Simulation summary

Task: estimate the GGA-PBEsol result for orthorhombic ruthenium diboride (RuB₂) (Pmmn) (-1.6% axial strain in the [100] direction) (remark: without LO-TO splitting).
Answer: highest phonon wavenumber at q = 0 (without LO–TO splitting) 849 cm-1

Task: estimate the Stillinger-Weber (force field) result for 8H-ZnS (P63mc) (-0.8% biaxial strain in the (0001) plane).
Answer: energy relative to the unstrained structure 0.867 meV atom⁻¹ and ⟨σ∥⟩ (tension positive) -0.934 GPa

Q: What does GGA-PBE give for LiCu2Zn (P4/mmm)?
A: The Debye temperature derived from elastic moduli is 330.1 K.

Task: estimate the SCAN result for ScGaAl2N4 (P4/mmm).
Answer: V/N 9.4 Å³ per atom

Q: What does vdW-DF-C09 give for CdZnS2 (R-3m) (remark: doubtful: the gap is so narrow that the bands may be crossed or inverted)?
A: The calculated direct band gap is 0.108 eV.

Q: What does GGA-PBEsol give for rock-salt zirconium monosulfide?
A: The density of states N(E) averaged over approximately EF ± 0.2 eV is 0.619 states/eV per atom, the average electron speed at the Fermi level is 8.266 10⁵ m/s, the G_Hill is 63.26 GPa, the E_VRH is 166.4 GPa, the elastic constant C11 is 360.4 GPa and the elastic constant C12 is 45.40 GPa.

Q: What does GGA-PBE give for sinoite (disilicon dinitride oxide) (+1% axial strain in the [010] direction)?
A: The softest optical mode frequency at q = 0 (negative if unstable) is 171.3 cm-1, the mean clamped-ion dielectric constant is 3.360 and the mean long-wavelength refractive index is 1.833.
Measurements on unstrained Si2N2O (Cmc21) find a refractive index of 1.855 (at 589 nm, middle principal value).

Q: What does revPBE give for tetragonal Zr₂TiSiO₈ (I-4m2)?
A: The conduction-band effective mass is 1.62 mₑ.